{"formula": "orthorhombic LuAsO₃", "sg": "Pnma, No. 62", "xc": "DFT (r2SCAN)", "formation energy from the elements [eV per atom]": -2.55}
{"formula": "monoclinic Be₄₉C₁₇N₁₀", "sg": "Cm, No. 8", "xc": "DFT (r2SCAN)", "formation energy from the elements [eV per atom]": -0.54}
{"formula": "rhombohedral Lu₂Zr₁₁C₁₂ (lutetium zirconium carbide)", "sg": "R-3m, No. 166", "xc": "DFT (r2SCAN)", "formation energy from the elements [eV per atom]": -0.94}
{"formula": "tetragonal intermetallic EuMg₂Au₄", "sg": "I4/mmm, No. 139", "xc": "DFT (r2SCAN)", "formation energy from the elements [eV per atom]": -0.69}
{"formula": "trigonal Ta₃Sc₆C₆S₂Br", "sg": "P-3m1, No. 164", "xc": "DFT-PBEsol", "formation energy from the elements [eV per atom]": -1.15}
{"formula": "trigonal YAgF₄ (yttrium silver fluoride)", "sg": "P3, No. 143", "xc": "DFT (r2SCAN)", "formation energy from the elements [eV per atom]": -3.39}
{"formula": "trigonal Ta₂AuN (tantalum gold nitride)", "sg": "P-3m1, No. 164", "xc": "DFT (r2SCAN)", "formation energy from the elements [eV per atom]": -0.63}
{"formula": "tetragonal TlPr₇V₄O₃₂As₄", "sg": "I-42m, No. 121", "xc": "DFT (r2SCAN)", "formation energy from the elements [eV per atom]": -2.70}
{"formula": "rhombohedral K₂₇Li₅Si₃₂ (potassium lithium silicide)", "sg": "R3, No. 146", "case": "without spin polarization", "xc": "r²SCAN+rVV10", "formation energy from the elements [eV per atom]": -0.16}
{"formula": "orthorhombic K₂Pt₈Ge (potassium platinum germanide)", "sg": "Amm2, No. 38", "xc": "DFT-PBEsol", "formation energy from the elements [eV per atom]": -0.10}
{"formula": "orthorhombic InAgTeS", "sg": "I2₁2₁2₁, No. 24", "xc": "r²SCAN+rVV10", "formation energy from the elements [eV per atom]": -0.41}
{"formula": "α-MnAs", "sg": "P63/mmc", "xc": "r²SCAN+rVV10", "formation energy from the elements [eV per atom]": -0.46, "measured": "formation enthalpy = -59.9 kJ/mol (powder)"}